DFT results

When unstrained GaAs (zinc blende, F-43m) is measured, the electron mass is 0.067 m_e (literature value). We ran PBEsol on ZB GaAs (under +4.5% shear between [110] and [001]) (remark: doubtful: the gap is so narrow that the bands may be inverted) and found that its CBM effective mass is 0.02 m_e.